At the GGA-PBEsol level, GaRh2CaSi in I4mm (under 15 GPa pressure) shows an average volume per atom of 15 Å³/atom.
At the HSE level, TiMoPtCu in Pmmm shows a calculated band gap of 0.0 eV.
According to HSE, InTi3C2 in P6_3/mmc has an E_form of -0.9 eV atom⁻¹.
At the HSE level, ZrHfMg2N4 in P2/m shows an average volume per atom of 11 Å³/atom.
According to GGA-PBEsol, H4CuO2Br2 in C2/m (remark: not the ground state) has a lowest ω_opt(Γ) (< 0 if imaginary) of -181.7 cm⁻¹.
At the r²SCAN level, BaGe3Si in I4mm (remark: doubtful: two programs disagree under PBEsol) shows a D_calc of 5.336 g/cm3 and a mean nearest-neighbor separation of 2.767 Å.
In experiments on ZnS (F-43m), the volume is 19.78 Å³/atom (diffraction). According to LDA, zinc-blende ZnS has an average volume per atom of 18 Å³/atom.
At the MACE-MPA-0 (machine-learned potential) level, ZnAu2Sr2Si5 in Amm2 (-0.5% axial strain in the [100] direction) shows an average volume per atom of 20 Å³/atom.
According to HSE, NaAlPH in P63mc has a calculated band gap of 3.2 eV.
According to optB88-vdW, TeBr3 in Cm (at 1 GPa) has a lowest ω_opt(Γ) (< 0 if imaginary) of 37.04 cm⁻¹.
At the HLE17 level, Ca2MgTe3 in P-3m1 shows a directional harmonic mean hole mass ⟨1/mh*⟩⁻¹ of 0.461 m_e.
According to GGA-PBEsol, Ni2YSi2 in I4/mmm has an E_form of -0.9 eV atom⁻¹.
At the OFR2 level, TaCaBa2Se6 in C2/m shows an electronic density of states near the Fermi level (within about 0.2 eV) of 0.401 states/eV per atom.
According to HSE, Rb2HgSnTe4 in I-42m has a calculated band gap of 0.9 eV.
According to PET-OMat-S (machine-learned potential), HfPt2O6 in P-31m has a stiffness matrix element C44 of 128.4 GPa, a Poisson's ratio (Voigt–Reuss–Hill average) of 0.311, a polycrystalline longitudinal sound velocity of 5.497 km s⁻¹, a S-wave velocity of the polycrystalline material of 2.876 km s⁻¹ and a Debye characteristic temperature from elastic data of 422.9 K.
At the MACE-MPA-0 (machine-learned potential) level, PbPtMg2Sr in I4mm (remark: doubtful: it relaxed to a cell whose proportions differ from the given one's by over 8%) shows an average volume per atom of 26 Å³/atom.
According to GGA-PBEsol, VZrB4 in P6/mmm (1/1 superlattice) (remark: doubtful: two programs disagree under PBEsol) has a resistivity ρ at 300 K of 8 micro-ohm cm.
According to HSEsol, NaAg2AsSe4 in I-4 has an electron band mass of 0.17 m_e.
According to GGA-PBEsol, GaZn2AgS4 in I-42m has a stiffness matrix element C33 of 97.13 GPa, a stiffness matrix element C44 of 38.63 GPa, a Poisson's ratio (Voigt–Reuss–Hill average) of 0.334, a polycrystalline longitudinal sound velocity of 5.025 km s⁻¹, a S-wave velocity of the polycrystalline material of 2.507 km s⁻¹ and a Debye characteristic temperature from elastic data of 308.2 K.
At the GGA-PBEsol level, HfAgZn in P-6m2 shows a resistivity–mean free path product in the basal plane of 21.89 10⁻¹⁶ Ω m² and a ρ0λ along c of 5.806 10⁻¹⁶ Ω m².
According to SCAN, WYMgCaO6 in Cm has an electronic density of states near the Fermi level (within about 0.2 eV) of 0.418 states/eV per atom.
At the GGA-PBEsol level, Al2In2NAs3 in Cm shows an average volume per atom of 21 Å³/atom.
At the r2SCAN+rVV10 level, PtZrHfTe6 in Cm shows an average volume per atom of 30 Å³/atom.
According to TPSS, LaW2Al4 in I4/mmm has an electronic density of states near the Fermi level (within about 0.2 eV) of 0.521 states/eV per atom.
According to r²SCAN, CaAgMgSi2 in I-4m2 has an electronic density of states near the Fermi level (within about 0.2 eV) of 0.181 states/eV per atom.
At the HSE level, Ag2RhTi in I4/mmm (under 3 GPa pressure) shows an electronic density of states near the Fermi level (within about 0.2 eV) of 0.319 states/eV per atom and an average vF of 5.027 10⁵ m/s.
According to rSCAN, InPdHfMg in F-43m has an electronic density of states near the Fermi level (within about 0.2 eV) of 0.395 states/eV per atom.
At the PBEsol+SOC level, Pt2Ti2Mg in Immm shows a magnetic moment per atom of 0.2 Bohr magnetons per atom.
According to MS1, Ag3CuTi2 in P-6m2 has an electronic density of states near the Fermi level (within about 0.4 eV) of 0.721 states/eV per atom and an E_mix (ref. TiCu2 and TiAg2, both P6/mmm) of 32.38 meV atom⁻¹.
At the SevenNet-0 (machine-learned potential) level, TlLa7 in Fm-3m shows an average volume per atom of 35 Å³/atom.
At the r2SCAN+rVV10 level, AlHfSc in P4/nmm shows an E_form of -0.2 eV atom⁻¹.
At the HISS level, Al9Mo2Ti in Fmmm shows a bulk elastic modulus of 146 GPa.